DFT results

According to the study of a defect (r²SCAN, against HSE06's band edges), O at an interstitial site (O(i)) in Cu2MgSiS4 (Pmn21, No. 31) has a defect formation energy for a midgap Fermi level, minimized over the allowed atomic chemical potentials of 2.83 eV and an interstitial E_f at EF = Eg/2 (elemental chemical potential) of -1.26 eV.

According to r²SCAN+DMFT at 600 K with a fixed double counting, YCo4B (P6/mmm, No. 191) (double counting: fixed, kelvin: 600) has a magnetic-ion contribution to the states at the poorer edge of the DMFT gap (0 if there is no gap or a wide band sets it) of 0.00 %.

According to PBEsol, S at an interstitial site (S(i)) in Hf11N12 (P-1, No. 2) has a binding energy of an extra sulfur atom to the host lattice of -3.43 eV, a ΔV_rel(S_i) of 9.6 Å^3 and a change in total magnetic moment of the cell on adding one S atom of 0.00 Bohr magnetons.

According to r²SCAN, Ba4Co3O10 (Cmce) has a formation enthalpy of -2.1 eV/atom.

At the r²SCAN level, β-bismuth tantalate shows a bulk modulus of 102 GPa.

According to r²SCAN, the HfZr5N3 (010) surface (Cmmm, No. 65) (remark: on (010), with the saddle 1.11 eV below the gas) has a r²SCAN barrier height Eb for dissociative chemisorption of gaseous H2O of 0.00 eV.

According to r²SCAN, La27RhPt17 (P1, No. 1) has a net magnetic moment μ of 0.0 μB/atom.

At the RPBE level, the Hf2NiGa3 (20-1) surface (Cm, No. 8) shows a RPBE molecular adsorption energy of H2 of -0.21 eV.

According to r²SCAN, Mg3PaN4 (P2/c) has a ρ_calc of 6.28 g/cm^3, a signed distance to the hull of all other phases (positive above) of 115 meV atom⁻¹, a crystal binding energy relative to isolated atoms of 4.98 eV/atom and a N(EF) of 0.29 per eV per atom.

According to r²SCAN+rVV10, the (010) surface of NaPH2 (C2/c) has an ionization potential (IP) of 4.5 eV.

At the r²SCAN level, DyRh3Si2 (P6/mmm, No. 191) shows a modulus of elasticity in shear of 111 GPa and a Young's modulus of 279 GPa.

According to r²SCAN+rVV10, YMgZn17 (R3m) has a calculated band gap of 0.0 eV.

According to r²SCAN+rVV10, MgHgCd2S4 (I-42m, No. 121) has a modulus of elasticity in shear of 16 GPa and a Young's modulus of 45 GPa.

In the lab, CdUO4 (Cmmm) shows a volume of 14.09 Å³/atom (diffraction). According to r²SCAN, cadmium uranate (R-3m, No. 166) has a volume of 13 Å³/atom.

At the r²SCAN level, Bi2GeTe4 (R-3m, No. 166) shows an energy of the lowest opposite-spin conduction state above the conduction band minimum of 0.00 eV, an energy separation to the next conduction band at the CBM of 0.09 eV, a minimum VB1–VB2 splitting over states near the VBM of 0.77 eV, an effective hole mass mh* along the direction of smallest mass of 0.08 m_e, a maximum eigenvalue of the hole effective-mass tensor of 1.22 m_e and an energy separation between the VBM and the opposite-spin valence band edge of 0.00 eV.

According to HSE06, Ba7FeNb4V4O24 (C2, No. 5) has a net magnetic moment μ of 0.0 μB/atom.

According to r²SCAN+rVV10, Mo3S7Cl4 (P21/c, No. 14) has a calculated band gap of 1.9 eV.

According to r²SCANh, SrCa7Nb16O32 (Cm) has a calculated band gap of 2.0 eV.

At the HSE06 level, Ba3Bi2O8 (R-3m, No. 166) shows a calculated direct band gap of 2.93 eV and a calculated fundamental gap including spin–orbit effects of 2.94 eV.

At the r²SCAN level, NdDyC4 (C2/m, No. 12) (remark: 4f moments left out) shows a net magnetic moment μ of 0.0 μB/atom.

According to r²SCAN, harmonic, MnAl2 (I4/mmm, No. 139) has a r2SCAN frequency of the lowest optical mode at Γ (negative values denote imaginary frequencies) of 266 cm^-1, a maximum Γ-point phonon frequency ω_max (r²SCAN, no non-analytic term correction) of 360 cm^-1, a DFT (r2SCAN) frequency of the lowest-lying period-doubling lattice mode (imaginary taken as negative) of -57 cm^-1, a wavenumber of the largest imaginary mode at the r²SCAN level (written as negative, 0 if absent) of -57 cm^-1 and a r²SCAN maximum phonon frequency ω_max of 383 cm^-1.

At the r²SCAN level, ZnGa (Cmcm, No. 63) shows a modulus of elasticity in shear of 26 GPa and a Young's modulus of 69 GPa.

According to PBEsol, TaGe (P213, No. 198) (compare: mixture) has a volume calculated with the PBEsol functional of 16.42 Å³/atom and an E_form at the PBEsol level of -0.373 eV/atom.

According to the RPA on parting layers (on PBEsol's orbitals, with r²SCAN+D4's spacing and relaxation), beta-zirconium nitride chloride has an exfoliation energy per unit area at the RPA level of 11.3 meV/Å².

At the r²SCAN level, Ni3Si2 (Cmcm, No. 63) shows a root-mean-square Fermi speed ⟨v_F²⟩^(1/2) of 2.68 10⁵ m/s, a plasma frequency along the a axis of 1.72 eV, a b-axis plasma frequency of 2.44 eV and a ħω_p,c of 2.45 eV.

At the r²SCAN+rVV10 level, Y2Ga3Ge (Pmm2, No. 25) shows a ρ_calc of 6.26 g/cm^3, a signed distance to the hull of all other phases (positive above) of -4 meV atom⁻¹, a crystal binding energy relative to isolated atoms of 4.42 eV/atom and a N(EF) of 0.29 per eV per atom.

At the r²SCAN level, InGaTeSe (P-6m2) shows a bulk modulus of 19 GPa.

According to r²SCAN, the (11-20) surface of CoCu3Al6 (P3m1) has a H adsorption energy (r2SCAN) of -0.674 eV.

According to r²SCAN, HfNiRh2 (P4/mmm, No. 123) has a volume of 14 Å³/atom.

According to r²SCAN, Ta2MnOs (Fm-3m, No. 225) has a modulus of elasticity in shear of 96 GPa and a Young's modulus of 255 GPa.

At the r²SCAN level, the (100) surface of Cu3Te2 (P21/m) shows a H adsorption energy (r2SCAN) of 0.717 eV, an energy of adsorption of CO (r²SCAN meta-GGA) of -0.56 eV and an E_ads(H) − E_ads(CO) (r²SCAN) of 1.27 eV.

At the r²SCAN, harmonic level, Sc3Cu3Sb4 (I-43d, No. 220) shows a r2SCAN frequency of the lowest optical mode at Γ (negative values denote imaginary frequencies) of 83 cm^-1, a maximum Γ-point phonon frequency ω_max (r²SCAN, no non-analytic term correction) of 238 cm^-1, a DFT (r2SCAN) frequency of the lowest-lying period-doubling lattice mode (imaginary taken as negative) of 55 cm^-1, a wavenumber of the largest imaginary mode at the r²SCAN level (written as negative, 0 if absent) of 0 cm^-1, a r²SCAN maximum phonon frequency ω_max of 240 cm^-1 and a first moment of the normalized r2SCAN phonon density of states of 145 cm^-1.